Simulation summary

| formula | symmetry | measured | theory | result |
|---|---|---|---|---|
| La4Ga9Ge | No. 38 | - | r²SCAN | mass density 6.59 g cm⁻³; signed distance to the hull of all other phases (positive above) 41 meV/atom; atomization energy per atom 3.94 eV per atom; Fermi-level density of states 0.37 per eV per atom |
| ilmenite cobalt metatitanate | - | ordered moment = 3.08 μB (for Co, at 1.5 K, by neutron diffraction, on a powder) | r2SCAN+U+rVV10 | largest atom-resolved magnetic moment 2.58 μB; μ0M 0.00 T; energy of the lowest non-ferromagnetic order relative to the ferromagnetic state -3 meV per magnetic atom |